DFT results

Formula	Space group	Theory	Remark	Result	experiment
green phase BaY2CuO5	-	r²SCAN+D3	-	cell length a 12.123 Å; b lattice parameter 5.644 Å; c-axis lattice parameter 7.118 Å	a = 12.176, b = 5.659, c = 7.133 Å (diffraction, on the paper's own axes)
thenardite-type Ag2SO4	-	HSE06+D3	-	mean atomic volume 14 Å³/atom	volume 13.40 Å³/atom (diffraction)
rock-salt EuS	Fm-3m	r²SCAN0	-	bulk elastic modulus 54 GPa	bulk modulus 61 GPa (cubic)
SrGa2O4	P2_1/c	r²SCAN+D3	-	ΔH_f -2.5 eV per atom	-
antifluorite Na2Se	Fm-3m	DFT-r2SCAN	-	calculated electronic band gap 2.6 eV	-
tetragonal TlInTe2	I4/mcm	r²SCAN0	-	ΔH_f -0.6 eV per atom	-
stibnite Sb2S3	Pnma	rev-vdW-DF2	without LO-TO splitting	highest phonon wavenumber at q = 0 (without LO–TO splitting) 320 cm-1	-
Zr2InC MAX phase	-	optB86b-vdW	-	ΔH_f -0.8 eV per atom	-